{"formula": "paraelectric thiourea (CH4N2S)", "case": "under 2 GPa", "xc": "HSE06+D3", "volume [Å³/atom]": 9.5, "experimental value": "CH4N2S (Pnma) at ambient pressure: volume 11.27 Å³/atom (diffraction)"}
{"formula": "BaO8P2Sc", "sg": "P-3m1, No. 164", "xc": "DFT-r2SCAN", "volume [Å³/atom]": 14.9}
{"formula": "C6H12Cl2HgN4Se3", "sg": "P-1", "xc": "r2SCAN+rVV10", "volume [Å³/atom]": 13.0}
{"formula": "CH3Cl", "sg": "Cmc21", "case": "at 4.5 GPa", "xc": "PET-OMAD-S+D3(BJ) (machine-learned potential)", "volume [Å³/atom]": 8.6}